PBEsol gives trigonal Ga₂NAs (P3m1, no. 156) ((0001) biaxial strain, ε = +1%) a ρ × λ parallel to the c axis of 82.30 10⁻¹⁶ Ω m², an E_strain of 1.962 meV per atom and an average in-plane stress (tensile positive) of 1.885 GPa. AM05 gives tetragonal MoNiCu (I4mm, no. 107) an electronic DOS in a window of about ±0.2 eV centered on the Fermi energy of 0.669 states/eV per atom and a mean Fermi speed of 4.495 10⁵ m/s. r²SCAN predicts that Li2Ga2Se3Te (C2) (+2% biaxial strain in the (010) plane, other dimensions held) has a frequency of the lowest Γ-point optical mode (negative values denote imaginary frequencies) of 68.27 cm-1, an average high-frequency dielectric constant of 5.687 and a static refractive index n(0) averaged over directions of 2.385. PBEsol predicts that tetragonal Fr₄Na₄TeSe₃ (I4mm, no. 107) has a total (electronic + ionic) dielectric constant of 10.0. B3LYP+SOC gives paraelectric BaAl₂O₄ (uniaxially strained by -0.75% along [1-100]) a frequency of the lowest Γ-point optical mode (negative values denote imaginary frequencies) of 48.46 cm-1. rVV10 gives SiSbSe3 (R-3) (remark: doubtful: the gap is so narrow that the bands may be inverted) an average electron effective mass of 0.11 m_0. PBEsol predicts that trigonal NbW₃TiC₅ (P3m1, no. 156) has a bulk elastic modulus of 339 GPa. r²SCAN gives rhombohedral In₂Ga₂Al₃As₇ (R3m, no. 160) a formation enthalpy of -0.49 eV/atom. PBEsol+DMFT predicts that trigonal Ti₂V₄CN₅ (P3m1, no. 156) (fixed Ti₂W₄CN₅ cell) has a largest long-lived d-shell local moment in the paramagnetic state of 0.293 μB, a largest instantaneous d-shell moment m_inst of 1.766 μB and a ratio of the quasiparticle effective mass to the band mass of 1.302. r²SCAN predicts that AgMg2GaTe4 (I-42m) (remark: doubtful) has a directionally averaged lattice thermal conductivity κ_L at 300 K of 2.848 W/m·K and a c-axis lattice thermal conductivity at 300 K of 2.831 W/m·K. PBEsol gives tetragonal Ta₂RhPd (P4/mmm, no. 123) (remark: without LO-TO splitting) a highest Γ-point phonon frequency of 200 cm-1. HSE06 gives BaAuInGe2 (I-4m2) (remark: doubtful: it includes the strain energy of another functional's geometry) a formation enthalpy of -0.42 eV/atom. r²SCAN+D3(BJ) predicts that tetragonal LiNaSO₄ (I-4, no. 82) has an average electron effective mass of 0.60 m_0. PBEsol+SOC gives BaSrFe2N6 (Fm-3m) a net spin moment of 0.61 μB/atom. rVV10 predicts that ScMgAlO4 (R3m) (remark: doubtful: it includes the strain energy of another functional's geometry) has a formation enthalpy of -3.33 eV/atom. OFR2 predicts that Fe7Ga (I4/mmm) (+1.5% biaxial strain in the (110) plane) has a net spin moment of 2.12 μB/atom. As measured, unstrained LuVO4 (I41/amd) has a band gap of 3.76 eV (optical absorption). DD-r²SCANH gives zircon-type LuVO4 (I41/amd) (+2.4% uniaxial strain along [001], other dimensions held) a calculated minimum direct band gap of 5.375 eV. rigid-ion Morse (force field) gives CaAl2Ge2O8 (P-3) a stiffness matrix element C44 of 35.89 GPa, a VRH Poisson's ratio of 0.316, a longitudinal sound velocity v_l (polycrystalline) of 6.748 km/s, a speed of sound (shear waves, polycrystal) of 3.499 km/s and a Debye temperature from elastic constants of 491.4 K. B1WC gives tetragonal Ge₂Si (I-4m2, no. 119) (+3% [001]/[110] shear strain) a calculated E_g of 0.98 eV. PBEsol gives trigonal InGaAlN₃ (P3m1, no. 156) ((11-20) biaxial strain, ε = -3%) a frequency of the lowest Γ-point optical mode (negative values denote imaginary frequencies) of 87.98 cm-1, a directionally averaged lattice thermal conductivity κ_L at 300 K of 65.67 W/m·K, a 300 K lattice thermal conductivity (LTC) transverse to the c axis of 79.41 W/m·K, a c-axis lattice thermal conductivity at 300 K of 38.19 W/m·K and an average lattice thermal conductivity of the isotopically pure crystal at 300 K of 67.47 W/m·K. SCAN+rVV10 gives orthorhombic ordered Hf₃Te₁.₅Se₀.₅ (Amm2, no. 38) a formation enthalpy of -0.72 eV/atom. SevenNet-0 (machine-learned potential) predicts that rhombohedral Na₅Sn₂ (R-3m, no. 166) has a volume of 27.8 Å3/atom. PBEsol predicts that orthorhombic ordered Mg₀.₅Cd₀.₅Se (Pmc2₁, no. 26) (remark: without LO-TO splitting) has a highest Γ-point phonon frequency of 282 cm-1. r²SCAN predicts that tetragonal ordered In₀.₂Al₀.₈Sb (I-4m2, no. 119) ((001) biaxial strain, ε = -1.6%) has an ε_zz (z normal to the (001) plane) of 1.534 %.